{"formula": "HfTi2NbSi8", "sg": "Pm", "xc": "r2SCAN meta-GGA", "volume [Å³ per atom]": 14.9}
{"formula": "ilmenite-type LiNbO3", "sg": "R-3", "xc": "vdW-DF-cx", "volume [Å³ per atom]": 11.1, "measured": "volume = 11.26 Å³/atom (diffraction)"}
{"formula": "B2 ZrRu", "sg": "Pm-3m", "case": "-1.2% biaxial strain in the (001) plane", "xc": "r2SCAN meta-GGA", "volume [Å³ per atom]": 17.0, "measured": "unstrained ZrRu (Pm-3m): volume = 17.21 Å³/atom (diffraction)"}
{"formula": "LaAl2", "sg": "P6/mmm", "xc": "r2SCAN meta-GGA", "volume [Å³ per atom]": 24.6}
{"formula": "cubic Ag2O", "sg": "Pn-3m", "case": "-1% biaxial strain in the (001) plane", "xc": "PET-OMat-S (machine-learned potential)", "volume [Å³ per atom]": 18.6, "measured": "unstrained Ag2O (Pn-3m): volume = 17.50 Å³/atom (diffraction)"}
{"formula": "GeSiO4", "sg": "P63", "case": "+3% uniaxial strain along [0001]", "xc": "rigid-ion Morse (force field)", "remark": "doubtful", "volume [Å³ per atom]": 19.1}
{"formula": "GeSnO4", "sg": "C2", "xc": "DFT (PBEsol)", "volume [Å³ per atom]": 18.6}
{"formula": "HfTiNb2Si4", "sg": "Pm", "case": "+0.75% biaxial strain in the (100) plane", "xc": "PET-OMAD-S (machine-learned potential)", "volume [Å³ per atom]": 15.5}